Simulation summary

Q: What does RPBE give for SnZr$_4$Hf$_3$ [Pmm2] (+1.5% uniaxial strain along [001])?
A: The density of states within about 0.2 eV of the Fermi level is 0.964 states/eV per atom.

Task: estimate the rev-vdW-DF2 result for monoclinic Pt2SSeTe2 [Pm] (-2% biaxial strain in the (001) plane).
Answer: density of states within about 0.2 eV of the Fermi level 0.324 states/eV per atom, energy relative to the unstrained cell 6.921 meV/atom and mean in-plane stress, positive in tension -2.460 GPa

Task: estimate the PBE result for MoWC$_2$ [R$\bar{3}$m] (on the lattice of TaMoC2).
Answer: density of states within about 0.2 eV of the Fermi level 0.595 states/eV per atom and mean Fermi velocity 5.956 10⁵ m/s

Task: estimate the r²SCAN result for Si$_2$CGe [P3m1] (+2% biaxial strain in the (10-10) plane).
Answer: density of states within about 0.2 eV of the Fermi level 0.214 states/eV per atom

Task: estimate the LDA result for CsCl-type AuTi.
Answer: density of states within about 0.2 eV of the Fermi level 1.723 states/eV per atom, mean Fermi velocity 2.687 10⁵ m/s and largest spin moment on one atom 0.000 μB
As measured, AuTi (orthorhombic Pmma) has an ordered moment of 0.15 μB (for Ti, neutron diffraction).

Q: What does revPBE give for Ru2Pt [C2/c]?
A: The density of states within about 0.2 eV of the Fermi level is 1.087 states/eV per atom.

Task: estimate the PBEsol result for Cu$_3$HgMgS$_5$ [R3m].
Answer: density of states within about 0.2 eV of the Fermi level 0.580 states/eV per atom

Q: What does PBEsol give for a two-dimensional crystal of LaTbTe$_6$ (-0.8% biaxial strain in its plane)?
A: The density of states within about 0.2 eV of the Fermi level is 0.916 states/eV per atom, the spin polarisation near the Fermi level is -75.56 %, the largest spin moment on one atom is 5.872 μB, the energy relative to the unstrained cell is 1.727 meV/atom and the mean in-plane stress, positive in tension is -1.642 N/m.